compound & space group & case & measured & functional & remark & calculated electronic band gap [eV] \\
\hline
Zr₂SnSiO₈ & P-1, #2 & - & - & HSE06@PBE & - & 4.75 \\
Pt2Rh & - & (0001) film, about 14 Å thick ({111} on the underlying cubic axes), with Au for the outermost Pt & - & DFT-PBE & - & 0.00 \\
HfTi₂C₃ & Immm, #71 & - & - & WC & - & 0.00 \\
Mg₂CdZnO₄ & R3m, #160 & - & - & DFT-HSE06 & - & 2.86 \\
zinc-blende MgTe(110) & - & 9.2 Å film & bulk MgTe (F-43m): band gap 3.5 eV (quoted in the Experimental column of Table 1) & HSE06@PBE & - & 3.30 \\
Sc3AlN4 & I4/mmm & (100) surface, 11.0 Å film & - & DFT-PBEsol & - & 0.36 \\
α-MoO₃ & - & - & band gap 3.2 eV (orthorhombic alpha-MoO3) & GLLB-SC & - & 3.33 \\
Hg₃Sb₂S₂Cl₈ & C2/m, #12 & - & - & SCAN & - & 2.96 \\
4H-C(0001) & - & 12.4 Å film, hydrogen-capped & bulk C (diamond, Fd-3m): band gap 5.3 eV (0 K) & PBEsol+D3(BJ) & doubtful & 4.24 \\
ZrTiO₄ & Pc, #7 & - & ZrTiO4 (alloy, Pbcn): band gap 3.65 eV (diffuse reflectance at room temperature) & GW (G0W0 from PBE) & - & 4.55 \\
InBNP & P3m1, #156 & - & - & revPBE & - & 0.00 \\
Cu₆Zn & R-3m, #166 & - & - & DFT-PBEsol & - & 0.00 \\
ZrO₂(100) & P4₂/nmc, #137 & 7.2 Å film & bulk ZrO2 (tetragonal, P42/nmc): band gap 5.8 eV & vdW-DF & - & 3.44 \\
CsMgCl₃ & P6₃/mmc, #194 & - & band gap 8.5 eV & PBE0 & - & 7.55 \\
K4ZnP2 & R-3m & - & - & PBE0@PBE & - & 2.28 \\
LaCu2InO4 & C2/m & (010) surface, 3.6 Å film & - & DFT-PBE & - & 1.64 \\